tetragonal Al$_3$Ru$_4$Mo in No. 123 by OFR2 => volume 13.5 Å³ per atom
Ca3W2N6 in I4/mmm, -1% biaxial strain in the (001) plane by PET-OMat-S (machine-learned potential) => volume 13.6 Å³ per atom
triclinic ordered TiS$_{0.5}$Se$_{1.5}$ in No. 2 by rev-vdW-DF2 => volume 21.7 Å³ per atom
rhombohedral ordered Ga$_{0.6}$Al$_{0.4}$P$_{0.2}$Sb$_{0.8}$ in No. 160 by MACE-MPA-0 (machine-learned potential) => volume 28.1 Å³ per atom
LaZnAl2Ga in I4mm by PBEsol => volume 19.6 Å³ per atom
orthorhombic Pd$_3$Ni$_2$Rh$_4$ in No. 71 by r2SCAN => volume 13.7 Å³ per atom
trigonal Mg$_2$PbCl$_6$ in No. 162 by LAK => volume 25.3 Å³ per atom
C30H10F6N2O4S2 in P21/c, at 4 GPa by rVV10 (remark: doubtful: the cell isn't fully relaxed) => volume 9.4 Å³ per atom; vs lab value: C30H10F6N2O4S2 (P21/c) at ambient pressure: volume = 11.15 Å³/atom (296 K, diffraction)
trigonal Ti$_3$S$_5$Se in No. 156 by r2SCAN+D3(BJ) => volume 19.5 Å³ per atom
CI3F3Si in C2/m by rVV10 => volume 27.8 Å³ per atom
tetragonal SnGa$_3$Co$_4$ in No. 123 by PBEsol => volume 12.3 Å³ per atom
M-yttrium niobate by PBEsol => volume 12.1 Å³ per atom; vs lab value: volume = 12.36 Å³/atom (diffraction)
Ag2Ni5 in I4/mmm by r2SCAN+rVV10 => volume 12.3 Å³ per atom
rhombohedral RbClF$_6$ in No. 166 by PBEsol => volume 16.2 Å³ per atom
TiNbO4 in C2/m by r2SCAN => volume 12.7 Å³ per atom
V3SnC in Cmcm by r2SCAN => volume 13.6 Å³ per atom
Hf3Sn in Pm-3m by HSE06 => volume 21.4 Å³ per atom
rhombohedral InKF$_3$ in No. 148 by SevenNet-l3i5 (machine-learned potential) => volume 19.5 Å³ per atom
monoclinic ordered TaSnS$_3$Te$_{0.5}$Se$_{0.5}$ in No. 8 by PET-OMAD-S (machine-learned potential) => volume 23.8 Å³ per atom
orthorhombic cadmium tin phosphide in No. 38 by PBEsol (remark: doubtful: it relaxed to a cell whose proportions differ from the given one's by over 8%) => volume 25.3 Å³ per atom
Ni3Cu2Zn3 in Immm, +3% biaxial strain in the (001) plane by r2SCAN => volume 12.1 Å³ per atom
Sc4MoIr3 in I4/mmm by HSE06 (remark: doubtful) => volume 17.1 Å³ per atom
monoclinic In$_2$Sc$_2$YN$_5$ in No. 15 by PBEsol => volume 12.4 Å³ per atom
tetragonal NiCu$_5$Cr$_2$ in No. 139 by r2SCAN => volume 12.2 Å³ per atom
Sc3RuIr2Al3 in P-62m, -2.4% uniaxial strain along [0001] by MACE-MPA-0 (machine-learned potential) => volume 16.4 Å³ per atom
tetragonal VSc$_2$AsO$_8$ in No. 82, [001] axis strained uniaxially by +2% by r2SCAN => volume 10.5 Å³ per atom
IrPtSi2 in Pmc21 by HISS => volume 14.3 Å³ per atom
orthorhombic CdSnSSe in No. 59 by MS0 => volume 23.9 Å³ per atom
tetragonal Zn$_2$CoMn in No. 139 by LDA => volume 11.6 Å³ per atom
rhombohedral Cu$_3$NiCo$_4$ in No. 166, at p = 2.5 GPa by EAM (force field) => volume 11.2 Å³ per atom
rhombohedral ordered Rb$_{0.8}$Na$_{0.2}$H in No. 166 by HSE06 => volume 24.4 Å³ per atom
hexagonal LiLuO$_2$ in No. 194 by WC => volume 14.2 Å³ per atom